With G0W0 with spin-orbit coupling, we obtain for O2SrZn (space group Pnma) a computed bandgap of 4.5 eV. Measurements on O2SrZn (Pnma) find a band gap of 3.95 eV (nanostructure, optical absorption edge).
With r²SCAN+rVV10, we obtain for a (110)-oriented surface of Heusler AlNbRu2 a surface formation energy of 3.1 J/m2.
With r²SCAN+rVV10, without spin-orbit coupling, over all directions, we obtain for LiSr2ReN4 (space group P21/m) a conduction-band effective mass of 0.81 m0.
With r2SCAN, we obtain for a (041)-oriented surface of Nb5Ru (space group Cmmm) a surface formation energy of 2.7 J/m2.
With HSE06+D3, we obtain for Bi2CaTe4 (space group R-3m) a computed lowest direct bandgap of 1.09 eV, a computed band gap in the presence of spin-orbit coupling of 0.12 eV, a theoretical density of 7.14 g/cm3 and a formation energy ΔEcp relative to the most competing phases of 28 meV/atom.
Calculations on Al8Be7N24NiSi8 (space group P1) with HSE06 yield a computed bandgap of 3.5 eV.
Calculations on N6WZr3 (space group Cmc2_1) with r²SCAN, of the electrons alone, at long wavelengths yield a n of 2.952 and a birefringence of 0.197.
With the study of a defect (r²SCAN, against HSE06's band edges), we obtain for Co_i in eulytine (Bi4O12Si3) a defect formation energy (DFE) with EF at the center of the band gap, under defect-favoring growth conditions of 2.19 eV and an interstitial formation energy at mid-gap (elemental reference) of 2.16 eV.
With r2SCAN, we obtain for GePt4 (space group Cmmm) a net magnetization of 0.0 Bohr magnetons per atom.
With r²SCAN+rVV10, we obtain for CuFNbO3 (space group P-1) a shear modulus μ of 46 GPa and a tensile modulus of 120 GPa.
With an optimally tuned hybrid (PBE-based, with a spin-orbit correction), we obtain for Ge2O7Sr3 (space group P2_1/c) a computed energy difference ΔEg between the smallest direct and fundamental band gaps using the optimally tuned (OT) hybrid of 0.00 eV.
With r2SCAN, we obtain for MoZn3 (space group I4/mmm) a net magnetization of 0.0 Bohr magnetons per atom.
With r2SCAN, we obtain for a (0001)-oriented surface of AlC2Nb3 (space group P6_3/mmc) a surface formation energy of 2.5 J/m2.
With r2SCAN, we obtain for CdGa4P4S (space group R3m) a computed bandgap of 1.9 eV.
With r2SCAN, we obtain for CaCdGe (space group P-62m) a bulk modulus K of 56 GPa.
Calculations on AlGa4Ir (space group I4/mcm) with r2SCAN yield a cell volume per atom of 17 Å3/atom.
With r2SCAN, we obtain for a (001)-oriented surface of Ga7N8Sc (space group Cm) a surface formation energy of 1.7 J/m2.
With r2SCAN, we obtain for Bi2Pt3Sn (space group Cmcm) a computed bandgap of 0.0 eV.
Calculations on a (20-23)-oriented surface of AlPt2Y (space group P6_3/mmc) with r2SCAN yield a surface formation energy of 1.6 J/m2.
Calculations on Sr5Sn2As6 (space group Pbam) (start: r²SCAN) with GW (G0W0 from r²SCAN) yield a computed bandgap of 0.9 eV.
With r2SCAN, we obtain for a (10-11)-oriented surface of Be2Hf (space group P6/mmm) a work function φ of 3.9 eV.
With r2SCAN, we obtain for CuIn6Rb (space group P4/mmm) a cell volume per atom of 27 Å3/atom.
With HSE06, we obtain for Ga20La12O47Se (space group P1) a computed bandgap of 3.6 eV.
With r2SCAN, we obtain for Ge2O7Sc2 (space group Fd-3m) a cell volume per atom of 10 Å3/atom.